[HSE06 hybrid DFT] Cd3ZnS3Te (Cm, no. 8), (010)-oriented surface, 10.3 Å thin film: calculated smallest valence-to-conduction band gap at the same k-point = 2.460 eV
[HSE06 hybrid DFT] Al3B2As5 (Imm2, no. 44), (100)-oriented surface, 3.7 Å thin film: calculated smallest valence-to-conduction band gap at the same k-point = 2.158 eV
[HSE06 hybrid DFT] BeCdSe2 (Pna21, no. 33), (100)-oriented surface, 16.8 Å thin film: calculated smallest valence-to-conduction band gap at the same k-point = 2.873 eV
[DFT (PBEsol)] CaAg2GeS4 (I222, no. 23), (100)-oriented surface, 13.5 Å thin film: calculated smallest valence-to-conduction band gap at the same k-point = 1.077 eV
[vdW-DF2] Na4GaI5 (C2/m, no. 12), (100)-oriented surface, 13.1 Å thin film: calculated smallest valence-to-conduction band gap at the same k-point = 3.005 eV
[HSE06+D3(BJ)] PtTeSe4 (P-1, no. 2), two-dimensional crystal, 1L: calculated smallest valence-to-conduction band gap at the same k-point = 1.206 eV
[DFT (PBEsol)] Cu2GeS3 (Imm2, no. 44), (100)-oriented surface, 5.6 Å thin film: calculated smallest valence-to-conduction band gap at the same k-point = 0.241 eV [experiment: bulk Cu2GeS3 (Cc): band gap = 1.59 eV (exciton photoluminescence)]
[r²SCAN+D3(BJ)] KInSbH (R3m, no. 160), (11-20)-oriented surface, 11.3 Å thin film: calculated smallest valence-to-conduction band gap at the same k-point = 1.577 eV
[r²SCAN+SOC] ZnTe (P42/mnm), (100) surface, 11.1 Å film: calculated smallest valence-to-conduction band gap at the same k-point = 1.943 eV [experiment: bulk ZnTe (cubic, F-43m): band gap = 2.26 eV (300 K)]
[r2SCAN meta-GGA] CdZnS2 (P-4m2), (100) surface, 9.8 Å film: calculated smallest valence-to-conduction band gap at the same k-point = 2.241 eV
[HSE06 hybrid DFT] B2PSb (R3m, no. 160): calculated smallest valence-to-conduction band gap at the same k-point = 1.747 eV
[HSE06 hybrid DFT] half-Heusler ZrNiGe (F-43m, no. 216), (110)-oriented surface, 4.1 Å thin film: calculated smallest valence-to-conduction band gap at the same k-point = 0.741 eV
[r²SCAN+D4] Ca2LuSbO6 (R-3, no. 148), (11-20)-oriented surface, 8.6 Å thin film: calculated smallest valence-to-conduction band gap at the same k-point = 2.829 eV
[DFT-LDA] Ca2AsH (P4/nmm): calculated smallest valence-to-conduction band gap at the same k-point = 1.183 eV
[MS1] RbK2P (Fm-3m, no. 225), (110)-oriented surface, 16.8 Å thin film: calculated smallest valence-to-conduction band gap at the same k-point = 0.688 eV
[DFT (PBEsol)] SrTiO3 (R-3, no. 148), (10-11)-oriented surface, 13.3 Å thin film: calculated smallest valence-to-conduction band gap at the same k-point = 3.680 eV [experiment: bulk SrTiO3 (cubic perovskite, Pm-3m): smallest direct gap = 3.77 eV (single crystal, 300 K, spectroscopic ellipsometry)]